First-principles data

FeMnO3 (space group P21/m), P = 12 GPa by GGA-PBEsol => cell volume per atom 9.3 Å^3/atom
Mg2Cd2TeSe3 (space group Pm) by HSE => cell volume per atom 29.2 Å^3/atom
MoRu12 (space group Im-3), +0.75% biaxial strain in the (001) plane by r²SCAN => cell volume per atom 14.3 Å^3/atom
Er3PbB (space group Pm-3m) by r²SCAN => cell volume per atom 24.6 Å^3/atom
NbWCN (space group Pm), -1% (001) biaxial strain by GGA-PBEsol => cell volume per atom 12.5 Å^3/atom
ZrSe2O6 (space group P-3m1) by r2SCAN+D3(BJ) => cell volume per atom 15.7 Å^3/atom
Hf3NbSe8 (space group P-6m2) by r2SCAN+D3(BJ) => cell volume per atom 24.0 Å^3/atom
Rh2CoNiAl4 (space group R-3m) by PET-OMat-S (machine-learned potential) => cell volume per atom 12.8 Å^3/atom
4H-zinc monosulfide, +0.5% (11-20) biaxial strain by PET-MAD-S 1.6 (machine-learned potential) => cell volume per atom 19.7 Å^3/atom; vs experiment: unstrained ZnS (4-layer polytype, P63mc): volume = 19.81 Å³/atom (diffraction)
C2H6N10O2 (space group P-1), at 2 GPa by vdW-DF3-opt2 => cell volume per atom 8.1 Å^3/atom; vs experiment: C2H6N10O2 (P-1) at ambient pressure: volume = 8.77 Å³/atom (298 K, diffraction)
C2H6O6 (space group P21/c), P = 3 GPa by optPBE-vdW => cell volume per atom 7.6 Å^3/atom; vs experiment: C2H6O6 (P21/c) at ambient pressure: volume = 8.75 Å³/atom (100 K, diffraction)
Zr6CN4O (space group C2), -3% (001) biaxial strain by GGA-PBEsol => cell volume per atom 11.6 Å^3/atom
BaCo2Si (space group P63/mmc) by GGA-PBEsol => cell volume per atom 19.4 Å^3/atom
ScRhSnAl4 (space group P4/mmm) by r²SCAN => cell volume per atom 17.8 Å^3/atom
PdPbI6 (space group R-3m), +0.75% (0001) biaxial strain by r²SCAN => cell volume per atom 43.2 Å^3/atom
V3B4 (space group Immm), P = 4 GPa by r2SCAN-L => cell volume per atom 8.4 Å^3/atom; vs experiment: V3B4 (Immm) at ambient pressure: volume = 8.62 Å³/atom (295 K, diffraction)
TiCr2NbO8 (space group C222) by GGA-PBEsol => cell volume per atom 11.3 Å^3/atom
C4H6Se (space group C2/c) by HSE06+D3(BJ) => cell volume per atom 11.1 Å^3/atom
NaCd2InSe4 (space group I-42m) by HSE => cell volume per atom 29.9 Å^3/atom
Pt4Pd4Ga (space group I4/mmm) by r²SCAN => cell volume per atom 14.9 Å^3/atom
Ag4In3 (space group I4/mmm) by r²SCAN => cell volume per atom 20.1 Å^3/atom
Sc2Ni6B (space group Fm-3m), +1.6% uniaxial strain along [110] by HSE => cell volume per atom 11.8 Å^3/atom
VFeCoAu (space group Pmmm) by r²SCAN (remark: doubtful) => cell volume per atom 13.6 Å^3/atom
GaAl4NAs4 (space group Imm2) by GGA-PBEsol => cell volume per atom 20.0 Å^3/atom